Simulation summary

sodium iodide (Fm-3m)
functional: vdW-DF-cx
remark: without LO-TO splitting
highest Γ-point phonon frequency: 122 1/cm
experiment: NaI (Fm-3m): highest zone-centre phonon = 115 cm⁻¹ (film, far-infrared transmission)

chalcostibite copper antimony disulfide
functional: PBE+D3
remark: without LO-TO splitting
highest Γ-point phonon frequency: 347 1/cm
experiment: CuSbS2 (orthorhombic chalcostibite, Pnma): highest zone-centre phonon = 332 cm⁻¹ (film, Raman spectroscopy)

Ba2BiInSe5 (Cmc21)
functional: vdW-DF-cx
computed energy gap: 0.98 eV
experiment: optical gap = 1.4 eV (powder, 298 K, diffuse reflectance)

gadolinium monosilicide (Pnma)
functional: LAK
formation enthalpy: -0.71 eV per atom

cubic perovskite cesium lead trichloride
functional: r²SCANh
computed min. direct gap: 2.94 eV

AlVTe2O8 (P21/c)
functional: HSEsol
formation enthalpy: -1.91 eV per atom

pyrite FeS2 (Pa-3)
functional: MS2
elastic stiffness constant C33: 384 GPa
elastic stiffness constant C44: 119 GPa
elastic stiffness constant C66: 119 GPa
experiment: C44 = 109.4 GPa (cubic, single crystal)

cubic strontium fluoride (Fm-3m)
functional: RPBE
remark: of the electrons alone, at long wavelengths
optical refractive index: 1.47
birefringence: 0.000
experiment: refractive index = 1.43 (single crystal, at 1064 nm)

Heusler Co2TiSn (Fm-3m), on the r2SCAN structure
functional: RPA
atomisation energy per atom: 4.45 eV per atom

Ni3Ti-type HfPd3
functional: PBE+D3
lattice constant a: 5.603 Å
lattice parameter c: 9.192 Å
experiment: a = 5.595, c = 9.192 Å (DO24)

zircon lutetium orthovanadate
functional: DFT-LDA
lattice constant a: 6.929 Å
lattice parameter c: 6.114 Å
experiment: a = 7.025, c = 6.235 Å (powder)

half-Heusler GdPdBi
functional: PBE+D3
lattice constant a: 6.680 Å
experiment: a = 6.68 Å (single crystal, XRD on crystal facets)

filled skutterudite CeFe4P12 (Im-3)
functional: BEEF-vdW
atomic volume: 13.9 Å^3/atom

pyrite-type platinum diarsenide
functional: DFT-LDA
isotropic modulus of rigidity: 96.5 GPa
E_iso: 242 GPa
Poisson's ratio of a randomly oriented polycrystal: 0.254
elastic stiffness constant C11: 342 GPa
elastic stiffness constant C12: 75.5 GPa
elastic stiffness constant C13: 75.5 GPa

ferberite (FeWO4) (P2/c), on the r2SCAN+U structure
functional: HSE06 hybrid DFT
computed min. direct gap: 2.24 eV

bixbyite-type thulium sesquisulfide
functional: r²SCAN0
remark: 4f levels left out
computed min. direct gap: 4.12 eV

jeppeite (potassium hexatitanate) (C2/m), on the r2SCAN structure
functional: HISS
computed min. direct gap: 5.31 eV
experiment: band gap = 3.5 eV (powder)

CsCl-type ScPd
functional: PBE+D3
atomic volume: 17.4 Å^3/atom
experiment: volume = 17.69 Å³/atom (diffraction)

CaCl2-type CaBr2 (Pnnm)
functional: HSE06+D3
atomic volume: 31.4 Å^3/atom
experiment: volume = 32.74 Å³/atom (diffraction)

ruthenium diselenide (Pa-3)
functional: BEEF-vdW
computed min. direct gap: 0.72 eV

wulfenite (lead(II) molybdate)
functional: AM05
atomic volume: 15.0 Å^3/atom
experiment: volume = 14.90 Å³/atom (diffraction)

copper metaborate (I-42d)
functional: B3LYP
clamped-ion dielectric permittivity ε(∞): 3.24

yellow-phase cesium lead triiodide
functional: HSE06+D3
lattice constant a: 10.300 Å
unit-cell parameter b: 4.725 Å
lattice parameter c: 17.549 Å
experiment: a = 10.455, b = 4.801, c = 17.773 Å (powder X-ray diffraction, on the paper's own axes)

orthorhombic calcium zirconium oxide (Pnma)
functional: r²SCAN0
isotropic modulus of rigidity: 99.6 GPa
E_iso: 251 GPa
Poisson's ratio of a randomly oriented polycrystal: 0.258
elastic stiffness constant C11: 328 GPa
elastic stiffness constant C12: 95.7 GPa
elastic stiffness constant C13: 124 GPa
experiment: Young's modulus = 180 GPa (ceramic)

stannite CZGSe (I-42m)
functional: PBE0
lattice constant a: 5.589 Å
lattice parameter c: 11.293 Å
experiment: a = 5.61, c = 11.047 Å (stannite, 300 K)

perovskite sodium magnesium fluoride (Pnma)
functional: vdW-DF-cx
elastic stiffness constant C33: 117 GPa
elastic stiffness constant C44: 39.3 GPa
elastic stiffness constant C66: 44.3 GPa

LaTi2Al20 (Fd-3m)
functional: BEEF-vdW
speed of sound for longitudinal waves: 7.31 km s⁻¹
shear wave velocity: 4.45 km s⁻¹
T_D: 565 K

rock-salt silver(I) bromide, on the r2SCAN structure
functional: r²SCAN with independent particles and r²SCAN's gap
clamped-ion dielectric permittivity ε(∞): 5.36
experiment: electronic permittivity = 4.68 (used in low-temperature polaron analysis)

reedmergnerite (NaSi3BO8)
functional: RPBE
elastic stiffness constant C33: 100 GPa
elastic stiffness constant C44: 54.5 GPa
elastic stiffness constant C66: 33.1 GPa

tantalum tetrachloride (C2/m)
functional: r²SCAN, corrected for spin-orbit coupling
formation enthalpy: -1.56 eV per atom
experiment: formation enthalpy = -705 kJ/mol, or -1.461 eV/atom (monoclinic, 298 K)

Tl4PbTe3 (I4/mcm), on the r2SCAN+rVV10 structure
functional: DD-r²SCANH
computed min. direct gap: 0.55 eV
experiment: band gap = 0.19 eV (tetragonal, single crystal, ellipsometry / UV-vis diffuse reflectance)

wakefieldite (yttrium orthovanadate), on the r2SCAN structure
functional: PBEsol with ACBN0's U's
computed energy gap: 3.90 eV
experiment: band gap = 3.5 eV